First-principles data

## wurtzite InN (space group P63mc), +3.38% shear strain between [1-100] and [11-20]
DFT-HSE06 results
calculated smallest direct gap: 0.657 eV
energy relative to the unstrained cell: 3.400 meV/atom
shear stress: 2.123 GPa
observed: unstrained InN (wurtzite, P63mc): band gap 0.7 eV (298 K, approximate)

## Hg3Be2S5 (space group R3m), -3% uniaxial strain along [0001]
DFT-HSE06 results
calculated smallest direct gap: 1.273 eV

## TaMoSSe3 (space group P3m1)
BEEF-vdW results
density of states within about 0.2 eV of the Fermi level: 0.482 states/eV per atom

## NiAs-type PtSn
DFT-PBEsol results
energy of formation: -0.60 eV/atom
observed: formation enthalpy -117 kJ/mol, or -0.607 eV per atom (give or take 0.022, at 298 K, by direct calorimetry)

## La2Ir5PtCd (space group Cm), pressure: 20 GPa
BEEF-vdW results
density of states within about 0.2 eV of the Fermi level: 0.894 states/eV per atom

## MnCuZn6 (space group P4/mmm), +1% biaxial strain in the (001) plane
DFT-PBEsol results
net moment: 0.38 μB/atom

## TaCo3 (space group I4/mmm)
MACE-MPA-0 (machine-learned potential) results
energy of formation: -0.18 eV/atom

## Zr4BN3 (space group Pm-3m), pressure: 6 GPa
r2SCAN+SOC results
density of states within about 0.2 eV of the Fermi level: 0.294 states/eV per atom

## Y6FeAs2 (space group P-62m)
DFT-PBEsol results
energy of formation: -0.67 eV/atom

## In3B4N6As (space group R3m)
PET-MAD-S 1.6 (machine-learned potential) results
volume: 11.1 Å³/atom

## BeCu2GeS4 (space group Fmm2)
r2SCAN+D3(BJ) results
remark: doubtful: it includes the strain energy of another functional's geometry
energy relative to the I-4 order: 28.36 meV/atom

## Mg4IrPtAl2 (space group P-6m2)
DFT-r2SCAN results
energy of formation: -0.68 eV/atom